Compound; Space group; System; Method; Remark; Result; lab value
CdPb2SSe2; Cmc21; -; r²SCAN; doubtful: two programs disagree under PBEsol; direction-averaged hole mass mh (harmonic mean) 0.339 mₑ; -
SrCuSn; P4/nmm; -; HISS+SOC; -; density of electronic states g(E) within roughly 0.2 eV on either side of the Fermi level 0.435 states/eV per atom; -
Br6K2Mo; R-3; -; r²SCAN+rVV10; -; "crystallographic density Dx 3.992 g cm⁻³; mean distance to the closest neighbouring atom 2.722 Å; cell length a 7.319 Å; c-axis lattice parameter 17.58 Å; average distance from the K site to its 6 nearest neighbors 3.490 Å"; -
Ga3Hf2Zr; Cmmm; -; PET-OMat-S (machine-learned potential); -; atomic volume 18.5 Å3/atom; -
Mo2SiGe; Amm2; -; PET-OMAD-S (machine-learned potential); -; "Hill shear modulus 85.64 GPa; Young's modulus E in the Hill approximation 225.1 GPa; Voigt-Reuss-Hill Poisson ratio ν_VRH 0.314; longitudinal acoustic velocity (polycrystalline average) 6.141 km/s; vt (polycrystal) 3.197 km/s; elastic Debye temperature θD 436.8 K"; -
AgMg2Sc; F-43m; -; vdW-DF3-opt1; -; atomic volume 19.5 Å3/atom; -
Ti2N (dititanium nitride); R-3m; on the lattice of Mo2N; GGA-PBEsol; -; "in-plane ρλ product 9.080 10⁻¹⁶ Ω m²; c-axis resistivity–mean free path product 7.433 10⁻¹⁶ Ω m²"; -
NiAs-type barium oxide; -; -2.4% uniaxial strain along [1-100]; GGA-PBEsol; -; "minimum optical phonon frequency ω_min at the Γ point (imaginary modes negative) 82.46 1/cm; orientationally averaged electronic relative permittivity εr,∞ 4.681; static refractive index n(0) averaged over directions 2.163"; unstrained BaO (Fm-3m): electronic permittivity 4 (298 K), refractive index 1.98 (at 589 nm, made by fusion)
MgSi; P21/m; -; r²SCAN+D3(BJ); -; "density of electronic states g(E) within roughly 0.2 eV on either side of the Fermi level 0.195 states/eV per atom; mean Fermi velocity ⟨vF⟩ 7.038 10⁵ m/s"; -
F6HfKNa; P312; -; GGA-PBEsol; without LO-TO splitting; ω_max(Γ) 573 1/cm; -
L21 Co2MnSn; -; +3% uniaxial strain along [110]; r²SCAN+rVV10; -; atomic volume 13.2 Å3/atom; unstrained Co2MnSn (Fm-3m): volume 13.57 Å³/atom (diffraction)
PdRh; P3m1; -; GGA-PBEsol; -; "density of electronic states g(E) within roughly 0.2 eV on either side of the Fermi level 1.708 states/eV per atom; mean Fermi velocity ⟨vF⟩ 2.780 10⁵ m/s; isotropically averaged Drude plasma energy 6.065 eV; intraband plasma frequency ωp (E ∥ ab) 6.526 eV; Drude plasma energy ħω_p along the c axis 5.018 eV; product of resistivity and electron mean free path, averaged over directions 5.733 10⁻¹⁶ Ω m²"; -
Al2RhRu3Ti2; P4/mmm; -; HSE; -; atomic volume 13.7 Å3/atom; -
Cs3Li2P2Rb; Pm; -1.5% uniaxial strain along [100]; rev-vdW-DF2; -; atomic volume 34.7 Å3/atom; -
Cl4O4Sc3V; Fmm2; -; rVV10; doubtful; me* 4.19 mₑ; -
Cu9RhSn2; Immm; -; r²SCAN; -; formation enthalpy 0.05 eV atom⁻¹; -
NaBaSF; P4/nmm; -; optB88-vdW; -; theoretical E_gap 3.29 eV; -
AlNaSe2; I4/mcm; -; r²SCAN; -; formation enthalpy -1.21 eV atom⁻¹; -
Ca2SiO4 (dicalcium silicate); C2/c; -; HSE06+BSE; -; index of refraction n at a wavelength of 589 nm accounting for electron-hole attraction 1.784; Ca2SiO4 (β (larnite), P21/c): refractive index 1.715 (at 589 nm)
Hf2TiN; P63/mmc; -; MACE-MPA-0 (machine-learned potential); without LO-TO splitting; ω_max(Γ) 438 1/cm; -
AsB5N3P; Amm2; -; PET-OMAD-S (machine-learned potential); -; K0 144 GPa; -
SrSiTeO6; P-6c2; -; LDA; -; "orientationally averaged electronic relative permittivity εr,∞ 3.341; static refractive index n(0) averaged over directions 1.828; birefringence Δn (ne − no) -0.145"; -
Cd6S5Se; P31m; -; SevenNet-0 (machine-learned potential); -; formation enthalpy -0.64 eV atom⁻¹; -
C2K2MgO6; R-3m; -; GGA-PBEsol; -; minimum optical phonon frequency ω_min at the Γ point (imaginary modes negative) 70.03 1/cm; -